Benchmark for TaRhSi (Pnma)

Volume. Experiment gives 14.51 Å³/atom (diffraction). Calculations give 14.75 Å³/atom with PET-OMat-S (machine-learned potential), 14.3 Å³/atom with r²SCAN+D3(BJ), 14.34 Å³/atom with DFT (PBEsol), 14.75 Å³/atom with DFT (PBE), 14.49 Å³/atom with r2SCAN meta-GGA and 14.39 Å³/atom with r²SCAN+rVV10.